Computed values

formula & symmetry & system & theory & mean atomic volume [Å³/atom] & measured \\
\hline
bcc molybdenum & - & at 20 GPa & DFT (PBE) & 14.8 & Mo (Im-3m) at ambient pressure: volume = 15.57 Å³/atom (diffraction) \\
baddeleyite-type titanium dioxide & P2_1/c, No. 14 & -0.8% biaxial strain in the (001) plane & PET-OMat-S (machine-learned potential) & 9.9 & unstrained TiO2 (P21/c): volume = 8.68 Å³/atom (diffraction) \\
zinc blende ZnS & - & - & DFT (LDA) & 19.0 & volume = 19.78 Å³/atom (diffraction) \\
Ag3LiCl4 & P-43m, No. 215 & -2% biaxial strain in the (001) plane & GFN1-xTB (tight binding) & 24.4 & - \\
SiTa & I-4m2, No. 119 & - & PET-OMAD-S (machine-learned potential) & 16.4 & - \\
spinel lithium zinc niobate & - & - & PET-OMAD-S (machine-learned potential) & 11.0 & volume = 11.07 Å³/atom (293 K, diffraction) \\
NbW2VS8 & Pmm2, No. 25 & -1% uniaxial strain along [100] & PBE+D3(BJ) & 17.4 & - \\
GaInCuLiO4 & P3m1, No. 156 & - & DFT (PBE) & 12.7 & - \\